Simulation summary

With PBE, we obtain for kesterite-type MgCu$_2$SnS$_4$ an atomic volume of 21 A^3/atom.
With LDA, we obtain for tetragonal BaSnO$_2$ (P4mm) an electron effective mass m* of 0.31 m₀.
Calculations on Mg3CdZn2S6 (P3m1) with PBEsol yield a calculated VBM–CBM gap of 1.9 eV.
Calculations on monoclinic Hf$_2$Zr$_3$VN$_6$ (C2) (+1.5% [010] uniaxial strain) with r2SCAN yield a first-shell Hf bond distance (max.) of 2.252 Å and an average Poisson strain of -0.414 %.
Calculations on ZrTiO4 (I-4m2) (+1.6% biaxial strain in the (001) plane, other dimensions held) with PBE yield a strain energy of 7.981 meV/atom and a mean in-plane stress σ$_∥$ (positive = tensile) of 6.236 GPa.
With GFN1-xTB (tight binding), we obtain for rhombohedral germanium carbide (R$\bar{3}$m) an atomic volume of 13 A^3/atom.
Calculations on orthorhombic WCdSr2O6 (Imm2) with LAK (remark: doubtful) yield an electron effective mass m* of 2.12 m₀.
With PW91, we obtain for rhombohedral RuIrSi$_4$ (R$\bar{3}$m) (+1% (0001) biaxial strain) a calculated VBM–CBM gap of 0.0 eV.
With PBE, we obtain for tetragonal YScSn (I4/mmm) an atomic volume of 27 A^3/atom.
With PBE, we obtain for an ultrathin sheet of WMoTe$_4$ a conduction band minimum below the vacuum level of 3.6 eV.
With r2SCAN, we obtain for orthorhombic W$_3$Mo$_2$Si$_{10}$ (Fmmm) (+1.2% [100]/[001] shear strain) a density of states within about 0.4 eV of the Fermi energy of 0.097 states/eV per atom, a strain energy of 0.941 meV/atom and a shear stress τ of 1.894 GPa.
Calculations on rhombohedral In$_2$GaAlP$_4$ (R3m) (-1.2% [11$\bar{2}$0] uniaxial strain) with GFN1-xTB (tight binding) yield an atomic volume of 24 A^3/atom.
Calculations on NbW3Te8 (P-6m2) with rev-vdW-DF2 yield a ρ of 8.946 g/cm3, a mean nearest-neighbour (NN) spacing of 2.754 Å, a lattice parameter a of 3.566 Å, a c lattice constant of 28.07 Å and a mean bond length between the Te site and its 3 nearest neighbours of 2.754 Å.
Calculations on MnP-type nickel monosilicide with LDA yield a density of states within about 0.4 eV of the Fermi energy of 0.257 states/eV per atom.
With PET-OMAD-S+D3(BJ) (machine-learned potential), we obtain for Cs2HgS (Fm-3m) a heat of formation of -0.8 eV atom⁻¹.
With PBE+U, we obtain for Co3SnP4O16 (Pm) a lattice parameter a of 4.913 Å, a b-axis lattice constant of 5.959 Å, a c lattice constant of 9.838 Å and a lattice angle β of the conventional cell of 90.30 degrees.
With PBE+D3(BJ)+SOC, we obtain for tetragonal SiWO$_5$ (I4mm) (P = 6 GPa) an atomic volume of 14 A^3/atom.
Calculations on tetragonal HfNbSiGeO$_8$ (I$\bar{4}$m2) with r2SCAN yield a calculated VBM–CBM gap of 0.0 eV.
With PBEsol, we obtain for MgCdZn2Te4 (Cm) a calculated lowest direct bandgap of 1.167 eV.
With PBEsol, we obtain for xenotime yttrium orthophosphate (I4$_1$/amd) an atomic volume of 12 A^3/atom. As measured, it has a volume of 11.94 Å³/atom (diffraction).
With SevenNet-l3i5+D3(BJ) (machine-learned potential), we obtain for paraelectric SbSI (Pnma) (+2.4% uniaxial strain along [010]) a strain energy of 2.176 meV/atom and a uniaxial stress σ (positive in tension) of 0.998 GPa.
With PBEsol, we obtain for VAlO3 (R-3) (-1.5% biaxial strain in the (0001) plane) a lattice parameter a of 4.770 Å, a c lattice constant of 13.80 Å, a ρ of 4.613 g/cm3, a mean nearest-neighbour (NN) spacing of 1.869 Å, a shortest V nearest-neighbour distance of 1.969 Å and a first-shell V bond distance (max.) of 2.034 Å.
With LDA, we obtain for tetragonal SrCu$_2$O$_2$ (I4$_1$/amd) (+3% (001) biaxial strain) an atomic volume of 14 A^3/atom.
With PBEsol+D3(BJ), we obtain for a sheet of CdI2 a heat of formation of -0.8 eV atom⁻¹.